At the r²SCAN level, ZnPt(CN)4 in Cccm shows an optical dielectric constant of 2.94, a min ω<sub>opt</sub>(Γ) of 19 cm-1 and a frequency of the highest optical mode at the Γ point (LO–TO splitting included) of 2281 cm-1.

At the PBE level, ZrSb in #225 shows a crystal density of 7.06 g/cm3, a signed distance to the hull of all other phases (positive above) of 167 meV per atom, a crystal binding energy relative to isolated atoms of 5.00 eV atom⁻¹ and a density of states at the Fermi level of 0.70 per eV per atom.

In experiments on NaBF4 (Cmcm), the volume is 12.11 Å³/atom (diffraction). According to a learned potential, at 300 K with vibrations, on a structure that the potential relaxed and DFT didn't, NaBF4 in P6222 has a vibrationally corrected equilibrium volume at 300 K (machine learning interatomic potential) of 14.05 A^3/atom.

At the LDA level, Li<sub>3</sub>NbO<sub>4</sub> in #59 shows a formation energy per atom of -2.70 eV atom⁻¹.

When CaCN2 (R-3m) is measured, the highest zone-centre phonon is 2031 cm⁻¹ (powder, IR absorption). According to PBEsol, CaCN<sub>2</sub> in #194 (window: 120 400) has a position of the strongest Raman peak between 120 and 400 cm⁻¹ of 246 cm-1, a differential Raman cross-section per unit volume of the most intense peak between 120 and 400 cm⁻¹ of 576.8 10⁻⁹ per cm and steradian, a total Raman scattering efficiency in the 120–400 cm⁻¹ range (excluding LO modes) of 601.0 10⁻⁹ per cm and steradian, a Raman peak area ratio A(strongest, 120–400 cm⁻¹)/A(total above 50 cm⁻¹) for non-LO modes of 74 % and a highest Γ-point phonon frequency without LO–TO splitting of 2196 cm-1.

According to DD-r2SCANH with spin-orbit coupling, Rb<sub>2</sub>CaH<sub>4</sub> in #139 has a theoretical E<sub>gap</sub> of 6.13 eV.

At the r²SCAN level, Tl<sub>2</sub>PbZrS<sub>4</sub> in #15 shows an electron effective mass m* of 0.37 m_e.

According to r2SCAN+rVV10, Mn2SeS in R-3m has a net magnetic moment μ of 0.00 μB per atom.

At the r2SCAN+rVV10 level, K3OCl in Pnma shows a theoretical smallest direct band-gap energy E<sub>g</sub>,dir of 1.48 eV.

At the LDA level, Cu<sub>5</sub>SnSb<sub>3</sub> in #44 shows a formation energy per atom of 0.05 eV atom⁻¹.

According to r²SCAN, Cu<sub>7</sub>Sb in #187 has a crystal density of 9.15 g/cm3, a signed distance to the hull of all other phases (positive above) of 80 meV per atom, a crystal binding energy relative to isolated atoms of 3.65 eV atom⁻¹ and a density of states at the Fermi level of 0.31 per eV per atom.

At the r2SCAN+rVV10 level, GePBr in #156 shows a mean atomic volume of 25.3 A^3/atom.